Simulation summary

Crystal  Space group  System  Method  Remark  Result  measured
hexagonal AgCu6Si  P-6m2  -  AM05  -  formation energy from the elements 0.0 eV per atom  -
InAuI2  C2/m  -  TPSS  -  formation energy from the elements -0.3 eV per atom  -
Cu  R-3m  -  PBEsol  -  mean atomic volume 11 A^3/atom  Cu (Fm-3m): volume 11.81 Å³/atom (diffraction)
monoclinic Al7Cu  C2/m  -  SCAN  -  electronic DOS in a window of about ±0.2 eV centered on the Fermi energy 0.355 states/eV per atom  -
monoclinic NSbTe  P21/c  -  HSE06+D3(BJ)  -  theoretical band-gap energy 1.1 eV  -
tetragonal Co2PdPt  P4/mmm  -  HSE06  doubtful: the cell isn't fully relaxed  bulk elastic modulus 139 GPa  -
orthorhombic CN2NbV2  Amm2  -  HISS+SOC  -  theoretical band-gap energy 0.0 eV  -
Cs2TlInTe2  Pm  1 + 1 superlattice  PBEsol  -  Debye temperature from elastic wave velocities 99.81 K  -
cubic MgTe  F-43m  +2% strain applied along the [110] axis  AM05  -  ΔE vs. the undeformed cell 2.102 meV per atom; stress along the uniaxial loading direction (positive for tension) 0.707 GPa  -
Sr2MgGa7  C222  -  PET-MAD-S 1.6 (machine-learned potential)  -  Debye temperature from elastic wave velocities 296.0 K  -
cubic HfIn6  Fm-3m  -  MACE-MPA-0 (machine-learned potential)  -  bulk elastic modulus 58 GPa  -
monoclinic C3N6Sc2  C2/m  -  PET-MAD-S 1.6 (machine-learned potential)  -  Hill-averaged shear modulus G_H 52.20 GPa; Hill-averaged Young's modulus 136.3 GPa; Hill-averaged Poisson ratio 0.305; longitudinal acoustic velocity (polycrystalline average) 8.060 km s⁻¹; transverse wave speed c_T in a polycrystalline solid 4.267 km s⁻¹; Debye temperature from elastic wave velocities 637.4 K  -
cubic GaInTiY  F-43m  -  r2SCAN+D3(BJ)  not the ground state  net magnetization 0.5 μB per atom  -
monoclinic Au2BaBi2  P21/m  in the BaAu2Sb2 lattice  r2SCAN  -  lowest zone-centre optic mode frequency (negative when imaginary) 30.97 1/cm  -
monoclinic Cd2ClI5Mn  Cm  -  DSH  -  theoretical band-gap energy 3.9 eV  -
NaIn3Sb2Te2  P-4m2  -  SevenNet-0 (machine-learned potential)  without LO-TO splitting  ω_max(Γ) 181 1/cm  -